Formula & Space group & Case & Method & Remark & Theoretical energy band gap [eV] & experiment \\
\hline
β-germanium nitride & P63/m & - & PBE & - & 2.06 & - \\
titanium monosilicide (TiSi) & P63/mmc & (10-10) surface plane, 5.9-Å-thick slab & r2SCAN & - & 0.00 & bulk TiSi (Pnma): band gap = 0 eV (metallic, no gap) \\
SnSi2Ge3 & Cm & - & PBE0 & - & 1.40 & - \\
Ag3SnP7 & P21/m & (010) surface plane, 11.0-Å-thick slab & LDA & doubtful: the gap is so narrow that the bands may be crossed or inverted & 0.13 & - \\
Na3BaSr2P3 & Amm2 & - & GW (G0W0 from PBE) & - & 2.05 & - \\
antimony selenide (Sb2Se3) & Pnma & two-dimensional (2D) nanosheet, 1 layer thick & HSE06@PBE & - & 1.34 & bulk Sb2Se3 (Pnma): band gap = 1.2 eV (300 K) \\
BaPbGe2O6 & P4/mmm & - & PBE & - & 0.00 & - \\
Ni2SSe & P-6m2 & - & PBE & - & 0.00 & - \\
Ti2STe3 & - & two-dimensional (2D) nanosheet & PBEsol & - & 0.00 & - \\
GaAl3B2AsP5 & Cm & - & HSE03 & - & 1.29 & - \\
cubic gallium nitride & - & (110) surface plane, 8.0-Å-thick slab & PBE0@PBE & - & 3.24 & bulk GaN (cubic, F-43m): band gap = 3.23 eV (300 K) \\
PbSeO3 & P21/m & - & PBEsol & - & 2.64 & band gap = 3.17 eV \\
Al6C3SeS2 & - & thin (10-10)-oriented layer, approximately 10 Å in thickness, {11-20}-oriented with respect to the parent hexagonal axes & PBEsol & - & 1.54 & - \\
alpha-gallium oxide & R-3c & - & revPBE & - & 2.82 & band gap = 5.1 eV (α, corundum) \\
CuNiTe2 & - & thin (10-10)-oriented layer, thickness ~7 Å, S replacing the outermost Te atoms & PW91 & - & 0.00 & - \\
VSnS4 & C2/m & two-dimensional (2D) nanosheet, 1 layer thick & PBE+D3(BJ) & - & 0.00 & - \\
Na4IrO4 & I4/m & - & PW91 & - & 0.00 & - \\
Al4PAsSb2 & R3m & - & PBE & - & 0.40 & - \\
zinc-blende indium phosphide & - & (110) surface plane, 16.6-Å-thick slab & HSE06@PBE & - & 1.68 & bulk InP (sphalerite, F-43m): band gap = 1.35 eV (at Γ) \\
In2NAs & R3m & - & HSEsol & - & 0.00 & - \\
NaBiS2 & R-3m & (11-20) surface, 8.1 Å film & revPBE+D3(BJ) & - & 1.96 & NaBiS2 (alloy, Fm-3m): band gap = 1.4 eV (nanostructure, optical absorption) \\
Hg2ZnTe3 & Imm2 & (010) surface plane, 6.9-Å-thick slab & HSEsol & - & 1.60 & - \\
YAlScGaN4 & Cm & - & HSE06 & - & 2.39 & - \\
Cd3SeTe2 & Imm2 & (010) surface plane, 6.9-Å-thick slab & HSE06@PBE & - & 2.16 & - \\
CuPt-ordered Ga2AsSb & R3m & (11-20) surface, 8.5 Å film & PBE+D3 & - & 0.76 & bulk GaAs0.5Sb0.5 (alloy, F-43m): band gap = 0.81 eV \\
quartz-type germanium dioxide & - & (0001) surface plane, 5.6-Å-thick slab & LDA & - & 2.08 & bulk GeO2 (hexagonal, quartz type, P3121): band gap = 6.6 eV \\
huanzalaite (magnesium tungstate) & - & - & PBEsol & - & 3.13 & band gap = 4.06 eV (wolframite, direct, optical absorption) \\
InGa3AlPAs4 & Cm & - & r2SCANh & - & 1.52 & - \\
TiWTe8 & P422 & (110) surface plane, 9.1-Å-thick slab & HSEsol & doubtful: the step to a band edge, which was taken from another method's bands, may not hold here & 0.15 & - \\
lithium aluminum hydride (LiAlH4) & P-43m & (110) surface plane, 14.2-Å-thick slab & HSE06 & - & 4.64 & - \\
GeSn2N4 & Pm & - & HSE06@PBE & - & 1.66 & - \\
In2SeS & R3m & two-dimensional (2D) nanosheet, 1 layer thick & GLLB-SC & - & 3.00 & - \\